Calculated properties

Q: What does MACE-MPA-0 (machine-learned potential) give for La₂Mn₂O₃Se₂ [I4/mmm] (ε_[100] = -3%, uniaxial)?
A: The total energy per atom referenced to zero strain is 6.548 meV/atom and the tension-positive uniaxial stress is -3.854 GPa.

Task: estimate the PBE+U result for AgFeRhF₆ [P4₂nm].
Answer: E_f -1.94 eV per atom

Q: What does PBEsol give for LaCeAl2Sn2 [P-6m2]?
A: The calculated density is 6.294 g/cm3, the mean nearest-neighbour distance is 2.855 angstrom, the a is 4.548 angstrom, the unit-cell parameter c is 16.80 angstrom and the avg. NN distance at the Al site (3 neighbors) is 2.629 angstrom.

Task: estimate the PBEsol result for Cd2SSe [P4/mmm].
Answer: calculated density 6.612 g/cm3, mean nearest-neighbour distance 2.763 angstrom, a 3.907 angstrom, unit-cell parameter c 5.525 angstrom and avg. NN distance at the Cd site (6 neighbors) 2.763 angstrom

Q: What does PBEsol give for YAlO₃ [R32] (ε_[0001] = -3%, uniaxial) (remark: without LO-TO splitting)?
A: The highest phonon wavenumber at q = 0 (without LO–TO splitting) is 707 cm-1.

Q: What does SevenNet-l3i5 (machine-learned potential) give for Al₃SbAs₂O₁₂ [C2]?
A: The G_Hill is 20.60 GPa, the VRH Young's modulus is 49.56 GPa, the ν (Hill average) is 0.203, the polycrystalline longitudinal elastic wave velocity vl is 4.066 km s⁻¹, the polycrystalline shear wave velocity is 2.482 km s⁻¹ and the Debye temperature from elastic constants is 330.7 K.

Task: estimate the MACE-MPA-0 (machine-learned potential) result for alpha-Si₃N₄ ((0001) plane strained biaxially by -2.25%).
Answer: cell volume per atom 10.3 Å3/atom
Experimentally, unstrained Si3N4 (P31c) has a volume of 10.49 Å³/atom (diffraction).

Task: estimate the PBEsol result for Pb₃HfZr₂O₉ [Cmmm] (remark: doubtful).
Answer: electron effective mass 0.29 mₑ